Calculations on Fr₄ZnP₂ (space group R-3m) with HSE06 hybrid DFT yield a calculated largest gap near EF of 0.971 eV and a calculated electronic gap between occupied and empty levels of 0.971 eV.
Calculations on the neutral Cuᵢ defect in ZrCl₂I₂ (space group P2/c) (supercell of 30 atoms) with rVV10 (remark: doubtful) yield a calculated largest gap near EF of 1.522 eV.
With HSE06 hybrid DFT, we obtain for the neutral Mn_Ni defect in Na₂MnNiO₄ (space group P2/m) (supercell of 32 atoms) (remark: doubtful: the run may have ended in a false, metastable or unconverged electronic or spin state) a calculated largest gap near EF of 0.969 eV, a calculated electronic gap between occupied and empty levels of 0.000 eV, a net magnetic moment of the simulation cell (spin only) of 21 μB and a maximum local spin moment of 3.701 μB.
Calculations on Sr₃SeF₃ (space group R-3) with DD-RSH-CAM yield a calculated largest gap near EF of 2.495 eV and a calculated electronic gap between occupied and empty levels of 1.989 eV.
Calculations on In substituting for Si in V2Si2O7 (space group C2/m) (1 in 6) with r2SCAN0 (remark: doubtful: the cell isn't fully relaxed) yield a calculated largest gap near EF of 2.107 eV, a net magnetic moment of the simulation cell (spin only) of 11 μB and a maximum local spin moment of 1.638 μB.
With HSE06 hybrid DFT, we obtain for the S_Te defect (next to 3 Pb and 3 Sn) in MgPb₃Sn₂Te₆ (space group P-1) (on 1 of 18 sublattice sites) a calculated largest gap near EF of 1.052 eV and a calculated electronic gap between occupied and empty levels of 1.052 eV.
With DD-r2SCANH, we obtain for the neutral Va_Se defect in AsSeCl (space group C2/m) (supercell of 36 atoms) a calculated largest gap near EF of 1.964 eV and a calculated electronic gap between occupied and empty levels of 1.964 eV.
With DFT (PBEsol), we obtain for KTaS5 (space group P21/c) a calculated largest gap near EF of 1.423 eV and a calculated electronic gap between occupied and empty levels of 1.423 eV.
Calculations on Mg substituting for In (site 3 of 4) in In2AlP3 (space group P3m1) (1 in 16) with HSE06 hybrid DFT yield a calculated largest gap near EF of 1.903 eV and a calculated electronic gap between occupied and empty levels of 0.000 eV.
With HSE06 hybrid DFT, we obtain for Ga₂PSb (space group P1) a calculated largest gap near EF of 0.829 eV and a calculated electronic gap between occupied and empty levels of 0.829 eV.
In the lab, undoped Sr3V2O8 (R-3m) shows a band gap of 3.45 eV (powder, 295 K, UV-visible diffuse reflectance). With HSE06 hybrid DFT, we obtain for the P_V defect in palmierite-type Sr₃V₂O₈ (on 1 of 8 sublattice sites) a calculated largest gap near EF of 5.377 eV and a calculated electronic gap between occupied and empty levels of 5.377 eV.
With DD-r2SCANH, we obtain for O substituting for F (site 2 of 5) in K2HTiF7 (space group P21/m) (1 in 28) a calculated largest gap near EF of 8.310 eV, a calculated electronic gap between occupied and empty levels of 8.310 eV and a net magnetic moment of the simulation cell (spin only) of 1 μB.
When MgTe (F-43m) is measured, the band gap is 3.5 eV (quoted in the Experimental column of Table 1). With PBEsol+SOC, we obtain for B3 MgTe a calculated largest gap near EF of 2.037 eV and a calculated electronic gap between occupied and empty levels of 2.037 eV.
With r2SCAN+rVV10, we obtain for the neutral Br_Sn defect in Na₂MnSnBr₆ (space group R3) (supercell of 40 atoms) (remark: doubtful) a calculated largest gap near EF of 1.823 eV and a calculated electronic gap between occupied and empty levels of 0.000 eV.
Calculations on MgCd₅S₂Te₄ (space group Cm) with r2SCAN0 yield a calculated largest gap near EF of 2.115 eV and a calculated electronic gap between occupied and empty levels of 2.115 eV.
Calculations on the Zr_La defect in LiLa₂O₃H (space group Immm) (dopant: Zr, 5.56%) with HSE06 hybrid DFT yield a calculated largest gap near EF of 2.907 eV and a calculated electronic gap between occupied and empty levels of 0.000 eV.
Calculations on the neutral Cd_Zn defect in CdHg₂ZnTe₄ (space group P-4m2) (supercell of 32 atoms) with HSE06 hybrid DFT yield a calculated largest gap near EF of 0.771 eV and a calculated electronic gap between occupied and empty levels of 0.771 eV.
Calculations on Ga6P5Sb (space group P3m1) with HISS yield a calculated largest gap near EF of 0.497 eV and a calculated electronic gap between occupied and empty levels of 0.497 eV.
With TPSSh, we obtain for pyrochlore Nd₂Pt₂O₇ a calculated largest gap near EF of 1.950 eV, a calculated electronic gap between occupied and empty levels of 1.950 eV and a maximum local spin moment of 2.752 μB.
With optB86b-vdW, we obtain for Cd substituting for Na (site 1 of 2) in Na2ZnO2 (space group P21/c) (1 in 16) a calculated largest gap near EF of 1.131 eV and a calculated electronic gap between occupied and empty levels of 0.000 eV.
With r2SCAN meta-GGA, we obtain for MgHgZn₄S₆ (space group P3m1) a calculated largest gap near EF of 1.435 eV and a calculated electronic gap between occupied and empty levels of 1.435 eV.
With HISS+SOC, we obtain for the K_Cs defect in CsCaInBr₆ (space group P312) (on 1 of 6 sublattice sites) a calculated largest gap near EF of 4.567 eV and a calculated electronic gap between occupied and empty levels of 4.567 eV.
With HSE06 hybrid DFT, we obtain for the In_Si defect in BeAg₂SiS₄ (space group I-4) (on 1 of 5 sublattice sites) a calculated largest gap near EF of 3.132 eV and a calculated electronic gap between occupied and empty levels of 0.000 eV.
Measurements on undoped PbO (litharge (α, tetragonal), P4/nmm) find a band gap of 1.9 eV. With r2SCAN meta-GGA, we obtain for Ti substituting for Pb in alpha-PbO (space group P4/nmm) (1 in 16) a calculated largest gap near EF of 1.643 eV and a calculated electronic gap between occupied and empty levels of 0.000 eV.